Formula; Space group; System; Theory; Calculated smallest direct gap [eV]; measured
B3 aluminium antimonide; -; -; HSE; 2.243; smallest direct gap = 2.22 eV
Na2MgHgF6; R3; +1% strain applied along the [1-100] axis; evGW0@r2SCAN; 7.142; -